DFT results

We ran rVV10 on AsF6O2P (P-1, no. 2) (remark: without LO-TO splitting) and found that its ω_max(Γ) is 1124 cm-1.

We ran mTASK on AsCa2MgP (Cmc21, no. 36) and found that its directionally averaged hole effective mass (harmonic mean) is 1.087 m₀.

We ran r2SCAN0 on Mg2N2Zn (I4/mmm, no. 139) (-1.2% biaxial strain in the (100) plane) and found that its calculated Eg is 2.14 eV.

When Al2CsRbS4 (C2, no. 5) (-3% uniaxial strain along [010]) is calculated with MACE-MPA-0 (machine-learned potential), the strain energy per atom is 1.358 meV per atom and the tension-positive uniaxial stress is -0.469 GPa.

We ran SCAN+rVV10 on 1T-hafnium(IV) selenide (at 2 GPa) and found that its cell volume per atom is 23.7 Å^3/atom.

We ran r2SCAN on lead diselenide (I4/mcm, no. 140) and found that its ΔHf is -0.41 eV atom⁻¹.

We ran PBEsol on AlAsGaN (P2221, no. 17) and found that its softest optical mode frequency at q = 0 (negative if unstable) is 90.75 cm-1, its electron-phonon mass enhancement parameter λ is 0.460 and its mean free path le of conduction electrons at 300 K is 8.886 nm.

We ran AFQMC on CsRbCaH4 (I4mm) and found that its atomisation energy per atom is 2.257 eV atom⁻¹.

When Al2InZr (P4/mmm, no. 123) is calculated with HSE06, the calculated Eg is 0.00 eV.

When Na2LiMoF6 (Fm-3m) is calculated with MS0, the maximum spin magnetic moment on a single atom is 2.552 μ_B.

We ran rev-vdW-DF2 on BaInPtSn2 (Imm2, no. 44) (+0.8% biaxial strain in the (001) plane) and found that its electronic DOS in a window of about ±0.2 eV centered on the Fermi energy is 0.434 states/eV per atom, its strain energy per atom is 0.905 meV per atom and its average in-plane stress (tensile positive) is 0.594 GPa.

When MgMo2O4 (Fd-3m, no. 227) (at 3 GPa) is calculated with r2SCAN+SOC, the electronic DOS in a window of about ±0.4 eV centered on the Fermi energy is 0.462 states/eV per atom.

We ran HSE06 on Ca3GeO (Imma, no. 74) and found that its mass density is 3.301 g/cm³, its mean nearest-neighbour distance is 2.516 Å, its unit-cell parameter a is 6.666 Å, its lattice constant b is 9.429 Å, its c-axis lattice parameter is 6.687 Å and its average distance from the Ge site to its 12 nearest neighbors is 3.339 Å. In the lab, Ca3GeO (Imma) shows a = 6.69, b = 9.45, c = 6.69 Å (powder X-ray diffraction, on the paper's own axes).

We ran PET-OMAD-S (machine-learned potential) on gamma-magnesium dihydride (started as Pbcn) and found that its K0 is 50 GPa. In experiments on MgH2 (Pbcn), the bulk modulus is 44 GPa (295 K).

When GaI4In2Na (P2/m, no. 10) (-0.75% uniaxial strain along [001]) is calculated with r2SCAN, the unit-cell parameter a is 8.258 Å, the lattice constant b is 4.744 Å, the c-axis lattice parameter is 8.331 Å, the mass density is 4.466 g/cm³, the mean nearest-neighbour distance is 3.322 Å and the distance from indium to the closest atom in its first coordination shell is 3.455 Å.

We ran HSE06 on cubic potassium tantalum oxide (+1.5% uniaxial strain along [110]) and found that its calculated Eg is 3.43 eV. In the lab, unstrained KTaO3 (Pm-3m) shows a band gap of 3.5 eV (powder, diffuse reflectance).